Simulation summary

RaHfSe3 (P63/mmc) by r2SCAN+rVV10 → computed bandgap energy 0.08 eV
Bi6LaSr7Br2 (#8) by r2SCAN+rVV10 → cell volume per atom 37.0 Å³/atom
RuS2 (#58) by r²SCAN → maximum IR mode intensity 361 km/mol per formula unit, total IR intensity per unit volume 20.67 km/mol per Å³, strength of the most intense infrared absorption line normalised to the summed strength of all lines 38 %, ω_max(Γ) without LO-TO splitting 471 1/cm
Y2RhTa3O6F12 (P-3) by HSE06 → computed direct band gap 4.69 eV, computed Eg (with SOC) 4.65 eV
Mg2CuSe6 (#14) by r2SCAN+rVV10 → reflectivity difference ΔR between polarisations at λ = 555 nm 10 points
(ClF2)(PF6) (C2/c), (010) surface by r2SCAN+rVV10 → surface energy γ 0.20 J/m²
PbTe (#63) by rev-vdW-DF2 → cell volume per atom 34.0 Å³/atom; vs observed: PbTe (Fm-3m): volume 33.36 Å³/atom (120 K, diffraction)
CoLi5N4 (#83) by r²SCAN → volumetric mass density 3.22 g/cc, energy above the lowest-energy combination of other phases 114 meV per atom, cohesive energy 3.46 eV per atom, DOS at the Fermi level 0.06 per eV per atom
Tl2Sb2O9P2 (#2), (001) surface plane by r²SCAN → surface energy γ 0.17 J/m²
V5MnO12 (#1) by HSE06, on the structure from r2SCAN+U, of the electrons alone, at long wavelengths → real part of the refractive index 2.816, refractive index anisotropy (Δn) 0.120
Hg2Te (#164) by r²SCAN → root mean square Fermi velocity 9.88 10⁵ m/s, unscreened plasma frequency along a 5.69 eV, plasma frequency ωp along b 5.69 eV, ħω_p,c 6.01 eV
Sr7LaPt2 (R-3m) by r²SCAN → magnetic moment 0.06 μ_B/atom
TaFe3Ba3Si2O14 (#150) by r2SCAN+U → modulus of rigidity (G) 40 GPa, Young's modulus 105 GPa
Hf2O9P2 (#64) by r²SCAN → magnetic moment 0.00 μ_B/atom
V2S5 (P1) by r²SCAN → volumetric mass density 2.93 g/cc, energy above the lowest-energy combination of other phases 55 meV per atom, cohesive energy 4.30 eV per atom; vs observed: V2S5 (phase not stated): density 3 g/cm³ (specific gravity)
double perovskite TiNiLa2O6 by r2SCAN+U → volumetric mass density 6.54 g/cc, energy above the lowest-energy combination of other phases 25 meV per atom
CoFe2As2P4 (#14) by r²SCAN → heat of formation -0.36 eV per atom
Pd3BH (#167) by r²SCAN → compression modulus 181 GPa
Sc2Zn2O5 (#160) by DD-RSH-CAM with spin-orbit coupling → computed smallest vertical gap relative to the band gap Eg, both from DD-RSH-CAM 0.00 eV
Mo2Si3 (I4/mmm) by PBEsol → compression modulus 220 GPa
K2AgAuS2 (C2/m) by r2SCANh, of the electrons alone, at long wavelengths → refractive index anisotropy (Δn) 0.539, real part of the refractive index 1.854
Bi2S5 (#40) by HSE06 → computed direct band gap 1.32 eV
Fe5TiSi4 (#166) by r²SCAN → volumetric mass density 6.91 g/cc, energy above the lowest-energy combination of other phases 11 meV per atom, cohesive energy 5.04 eV per atom
Cd2Sn2SbP3 (C2) by perturbation theory (r2SCAN) → ε∞ (AMSET input) 12.5
La4BaSi3O13 (#174) by DD-r2SCANH with spin-orbit coupling → DD-r²SCANH Eg(min. direct) − Eg(fundamental) 0.00 eV
BaZr2N3 (P-3m1) by r²SCAN → cell volume per atom 14.6 Å³/atom
ordered Cd0.375Zn0.625Br2 (#5) by r2SCAN+rVV10 → compression modulus 13 GPa
L12 HfAl3 (Pm-3m), spin-orbit: if heavy by the bands' velocities (r2SCAN, with PBEsol's spin-orbit correction) → ħω_p (r2SCAN, incl. any SOC correction) 7.16 eV
Ni2AsO4F (#9), temperature: 300 by Boltzmann equation in PET-OMat, on a structure that the potential relaxed and DFT didn't (remark: without scattering by spins) → lattice thermal conductivity along the b axis at 300 K from the Boltzmann transport equation with a machine-learning potential 3.91 W m⁻¹ K⁻¹, lattice thermal conductivity along the c axis at 300 K (BTE, MLIP) 3.61 W m⁻¹ K⁻¹
LiBeAl3(NO2)F13 (R3m) by r2SCAN+rVV10 → heat of formation -3.08 eV per atom
CdHf2N (#194) by r²SCAN → heat of formation -1.02 eV per atom
ZnPtO2 (C2/m) by HSE06 → computed direct band gap 2.55 eV, computed Eg (with SOC) 1.24 eV, volumetric mass density 10.73 g/cc, energy above the lowest-energy combination of other phases 236 meV per atom